With r²SCAN+rVV10, we obtain for monoclinic H2NaP in C2/c a bulk elastic modulus of 19 GPa.
With r2SCAN meta-GGA, we obtain for CaAg2Cd9 in I41/amd a bulk elastic modulus of 62 GPa.
Calculations on orthorhombic Au3K3Tl2 in Cmcm with r2SCAN meta-GGA yield a bulk elastic modulus of 26 GPa.
With r²SCAN+rVV10, we obtain for Ag3SnSe4 in I-42m a bulk elastic modulus of 55 GPa.
With r2SCAN meta-GGA, we obtain for rhombohedral AlB6O18Sr6Y in R-3 a bulk elastic modulus of 93 GPa.
Calculations on cubic O7Tb2Zr2 in Fd-3m with r2SCAN meta-GGA yield a bulk elastic modulus of 181 GPa.
With r2SCAN meta-GGA, we obtain for orthorhombic InLi2 in Cmcm a bulk elastic modulus of 30 GPa.
Calculations on hexagonal Fe3Ta4 in P6/mmm with r²SCAN+rVV10 yield a bulk elastic modulus of 206 GPa.
With r2SCAN meta-GGA, we obtain for VPd3 in Pm-3m a bulk elastic modulus of 183 GPa. When VPd3 (I4/mmm) is measured, the bulk modulus is 180.3 GPa (ultrasonic sound velocities at 10 MHz).
Calculations on orthorhombic GeRhTe in Pbca with r2SCAN meta-GGA yield a bulk elastic modulus of 119 GPa.
With r2SCAN meta-GGA, we obtain for orthorhombic Fe3Ga2Tc in Cmmm a bulk elastic modulus of 160 GPa.
With r2SCAN meta-GGA, we obtain for orthorhombic Pt5Si2Sr in Immm a bulk elastic modulus of 162 GPa.